DFT results

Crystal & Space group & System & Method & Remark & Result & measured \\
\hline
FeWO$_{4}$Cl & #129 & two-dimensional (2D) nanosheet, 2 ML & vdW-DF-cx & not the ground state & CBM effective mass 1.20 mₑ & - \\
Sc$_{4}$Ir$_{2}$In & #12 & - & PET-OMat-S (machine-learned potential) & - & cell volume per atom 20 Å^3/atom & - \\
Mg$_{2}$CdS$_{2}$Se & #36 & - & PBEsol & - & E$_{form}$ -1.1 eV/atom & - \\
Pd$_{2}$SiGe$_{5}$P$_{4}$ & #1 & - & PET-MAD-S 1.6 (machine-learned potential) & - & v$_{t}$ (polycrystal) 3.126 km/s; Θ$_{D}$ (elastic) 390.8 K & - \\
Ni$_{2}$CuAgIn$_{2}$ & #38 & - & MACE-MPA-0 (machine-learned potential) & - & cell volume per atom 18 Å^3/atom & - \\
Rh$_{2}$Pd & #164 & neutral Rh-site vacancy, 27-atom supercell & r2SCAN & - & average outward breathing displacement of the defect's nearest neighbours -0.046 Å; maximum host-atom displacement Δr$_{max}$ 0.079 Å & - \\
CoMn & #221 & - & rMS-RPBEl & - & D(E) averaged from about 0.4 eV below to about 0.4 eV above E$_{F}$ 0.713 states/eV per atom; spin polarisation near the Fermi level 77.46 %; largest single-site spin moment (m$_{max}$) 2.992 Bohr magnetons & - \\
RbVN$_{2}$ & #227 & Nb-for-vanadium substitution, with 25% niobium & r2SCAN & - & computed largest gap near E$_{F}$ 0.992 eV; computed E$_{LUMO}$ − E$_{HOMO}$ 0.992 eV & - \\
Ti$_{4}$AlSb & #12 & (110) surface, 13.6 Å thick layer & vdW-DF2 & doubtful: it includes the strain energy of another functional's geometry & specific surface energy 1.6 J/m2 & - \\
Hf$_{5}$MnRh$_{4}$ & #123 & (110) surface, 9.0 Å thick layer & r2SCAN & - & D(E) averaged from about 0.2 eV below to about 0.2 eV above E$_{F}$ 0.529 states/eV per atom; spin polarisation near the Fermi level 1.36 %; largest single-site spin moment (m$_{max}$) 3.599 Bohr magnetons & - \\
CsBe$_{2}$I$_{5}$ & #5 & neutral Cs-site vacancy, 32-atom supercell & DD-r2SCANH & - & net spin magnetisation per cell 1 Bohr magnetons; largest single-site spin moment (m$_{max}$) 0.066 Bohr magnetons & - \\
Ca3Au4Sn & R-3m & Pb substituting for Sn, 1 in 4 & r2SCAN & - & a-axis length 5.038 Å; c 24.85 Å; mean distance between the dopant and its 14 nearest neighbours 3.318 Å; per-atom volume change ΔV/V$_{0}$ 0.770 % & - \\
Ni$_{2}$AgCuAl$_{6}$ & #156 & - & HSE06 & - & D(E) averaged from about 0.4 eV below to about 0.4 eV above E$_{F}$ 0.163 states/eV per atom & - \\
AgCuTeO & #129 & - & MACE-MPA-0 (machine-learned potential) & - & stiffness matrix element C44 8.40 GPa; ν (Hill average) 0.343; polycrystalline longitudinal sound velocity 3.221 km/s; v$_{t}$ (polycrystal) 1.575 km/s; Θ$_{D}$ (elastic) 193.9 K & - \\
Ca$_{3}$Ag$_{3}$As$_{2}$Sb & #157 & Au-for-Ag substitution, substituted fraction x = 1/18 & MACE-MPA-0 (machine-learned potential) & - & substitution energy -0.1 eV & - \\
PrFe4As12 & Im-3 & - & PBEsol & - & a-axis length 8.212 Å & a = 8.31 Å (filled skutterudite, LaFe4P12 type, single crystal, single-crystal x-ray diffraction) \\
Co$_{3}$PdNi$_{2}$ & #123 & (101) surface, 9.8 Å thick layer & HISS & - & D(E) averaged from about 0.2 eV below to about 0.2 eV above E$_{F}$ 0.223 states/eV per atom; spin polarisation near the Fermi level -4.18 %; largest single-site spin moment (m$_{max}$) 2.304 Bohr magnetons & - \\
TiNi$_{2}$Si$_{6}$ & #164 & (10-10) surface, 6.4 Å thick layer & vdW-DF & - & D(E) averaged from about 0.2 eV below to about 0.2 eV above E$_{F}$ 0.570 states/eV per atom & - \\
wurtzite InAs & P63mc & Ir substituting for In, 1 in 18 & HSE06 & - & computed largest gap near E$_{F}$ 0.418 eV; computed E$_{LUMO}$ − E$_{HOMO}$ 0.000 eV & InAs (wurtzite, P63mc): band gap 0.48 eV (nanostructure, 10 K, polarized photocurrent spectroscopy) \\
W$_{4}$MoC$_{5}$ & #187 & Ti-for-W substitution (site 1 of 2), substituted fraction x = 1/16 & r2SCAN+SOC & doubtful: it includes the strain energy of another functional's geometry & substitution energy 0.0 eV & - \\
CuIn$_{3}$As$_{2}$Se$_{2}$ & #115 & neutral Cu antisite on the As site, 32-atom supercell & SG4 & - & computed E$_{LUMO}$ − E$_{HOMO}$ 0.000 eV & - \\
β-NiAl & - & Mn-for-Ni substitution, substituted fraction x = 1/16 & r2SCAN+rVV10 & - & D(E) averaged from about 0.4 eV below to about 0.4 eV above E$_{F}$ 0.481 states/eV per atom & - \\
Mo$_{4}$Se$_{5}$Te$_{3}$ & #6 & neutral Se antisite on the Mo site (site 3 of 4), relative to the pure elements, supercell of 24 atoms & HSE06 & doubtful: it includes the strain energy of another functional's geometry & energy of formation 4.8 eV & - \\
L21 MnCu$_{2}$Al & - & Si-for-Al substitution, with 12.5% silicon & r2SCAN & - & a-axis length 5.896 Å; mean distance between the dopant and its 8 nearest neighbours 2.505 Å; per-atom volume change ΔV/V$_{0}$ -0.481 % & - \\